First-principles data

When Pd$_2$Cu$_5$Be$_5$ [P4/mmm] is calculated with r2SCAN, the net magnetization is 0.0 μB/atom.
When the SrNiH$_3$(10$\bar{1}$1) surface [P6$_3$/mmc] (no spin) is calculated with r2SCAN (remark: perhaps lowered by a distortion), the E$_{surf}$ is 0.8 J m⁻².
We ran ensemble Monte Carlo (on r2SCAN's valleys corrected by HSE06) on CuAlS$_2$ (copper aluminum disulfide) [Pna2$_1$] (bands: hse06, direction: fastest, kelvin: 500, field: 100, length: 50) and found that its average electron velocity over the first 50 nm at 100 kV/cm and 500 K is 1.33 10⁷ cm/s and its Monte Carlo electron mobility along the field at 500 K is 290 cm² V⁻¹ s⁻¹.
We ran HSE06+D3 on Na2PtTe2 [Immm] and found that its net magnetization is 0.0 μB/atom.
We ran G₀W₀@r2SCAN, with spin-orbit coupling where it matters, averaged at 300 K, over all directions on Ge$_3$SiO$_8$ [Cmmm] and found that its ⟨m$_h$*⟩ (G₀W₀) is 1.36 mₑ.
We ran r2SCAN+U on Rh$_2$WO$_6$ [P321] and found that its shear modulus μ is 98 GPa and its modulus of elasticity in tension is 258 GPa.
When LuCuZn2Te4 [R3m, No. 160] is calculated with r2SCAN+rVV10, the cell volume per atom is 27 Å³/atom.
We ran isotropic Eliashberg theory in r2SCAN on Sc$_4$TiTaMo$_4$C$_{10}$ [R$\bar{3}$m] and found that its superconducting critical temperature T$_c$ from the isotropic Eliashberg equations is 31.0 K.
When the FeNiSi$_2$(010) surface [P2$_1$] is calculated with r2SCAN, the E$_{surf}$ is 1.8 J m⁻².
We ran r2SCAN on Si$_{15}$C$_{16}$P [I$\bar{4}$3m] and found that its net magnetization is 0.0 μB/atom.
We ran r2SCAN on Ag$_6$Zn$_2$Si [Imm2] and found that its shear modulus μ is 36 GPa and its modulus of elasticity in tension is 96 GPa.
We ran r2SCAN on MoTc [Pm$\bar{3}$m] and found that its E$_f$ is 0.1 eV atom⁻¹.
We ran r2SCAN on the MoRuB$_4$(101) surface [Pmmn] and found that its work function Φ is 4.6 eV.
We ran PBEsol on Ba$_3$Al$_6$Si$_2$O$_{16}$ [C2] and found that its E$_f$ is -3.0 eV atom⁻¹.
When Sc$_3$SiB$_5$ [P$\bar{6}$2m] is calculated with r2SCAN+rVV10, the cell volume per atom is 11 Å³/atom.
We ran r2SCAN on ScIr2O6 [P-31m] and found that its B$_0$ is 186 GPa.
When NaMg5CdInO8 [P1] is calculated with HSE06, the calculated energy gap is 4.0 eV.
When PdS (P42/m) is measured, the optical gap is 1.6 eV (at an unstated temperature). When tetragonal palladium sulfide is calculated with HSE06, the calculated direct gap E$_g$^dir is 1.07 eV.
When K2Hg2Cd4TeSe6 [P42nm] is calculated with HSE06, the cell volume per atom is 31 Å³/atom.
When Sc$_7$SiS$_5$ [Cmcm] is calculated with r2SCAN, from the optical spectrum, the free-carrier plasma energy is 2.36 eV.
We ran a fit to the RPA's screening (on r2SCAN's bands) on Ti$_3$SeS$_5$ [Pmn2$_1$] and found that its screening wave vector is 1.29 Å⁻¹.
When CdGa$_2$SnSb$_4$ [I$\bar{4}$] is calculated with r2SCAN+rVV10, the volumetric mass density is 5.69 g/cm³, the energy above the convex hull of competing phases is 12 meV per atom and the cohesive energy (E$_{coh}$) is 2.87 eV atom⁻¹.
We ran r2SCAN on CaTi$_3$N$_4$ [R$\bar{3}$m] and found that its volumetric mass density is 4.78 g/cm³, its energy above the convex hull of competing phases is 13 meV per atom, its cohesive energy (E$_{coh}$) is 6.19 eV atom⁻¹ and its DOS at the Fermi level is 0.26 per eV per atom.
We ran r2SCAN on hexagonal osmium diboride and found that its r2SCAN resistivity of a square wire of width 8 nm at 300 K is 35.6 uOhm cm.
When Cs$_5$GeSb$_2$As [Pnma] is calculated with HSE06, the cell volume per atom is 46 Å³/atom.
We ran r2SCAN on CrZrV$_2$O$_6$ [R3] and found that its E$_f$ is -2.8 eV atom⁻¹.
We ran HSE06, on the structure from r2SCAN+rVV10, of the electrons alone, at long wavelengths on CdI2-type silicon disulfide and found that its birefringence Δn calculated with HSE06 is 0.582 and its HSE06 refractive index is 2.455.
We ran r2SCAN+rVV10 on the Te$_7$S(10$\bar{1}$0) surface [P3$_2$21] and found that its E$_{surf}$ is 0.2 J m⁻².
We ran phonons at Γ and the response to a field (r2SCAN+rVV10) on BaSn5S6 [Pmn21] (temperature: 600, bands: hse06, carriers: holes, doping: 19) and found that its effective polar-optical-phonon (POP) energy is 20 meV.
We ran r2SCAN on the Na$_6$LaSb$_3$(132) surface [Immm] and found that its E$_{surf}$ is 0.4 J m⁻².
When LaIr$_3$B$_2$ [P6/mmm] is calculated with r2SCAN, the width of the spectral range with hyperbolic behavior is 0.00 eV, the chroma is 10, the lightness L* is 78, the CIE a* is -1, the b* is 10 and the lowest plasma energy ħω_p over all polarisations is 3.47 eV.
We ran r2SCAN+rVV10 on AgSbTe$_3$ [R$\bar{3}$m] and found that its cell volume per atom is 29 Å³/atom.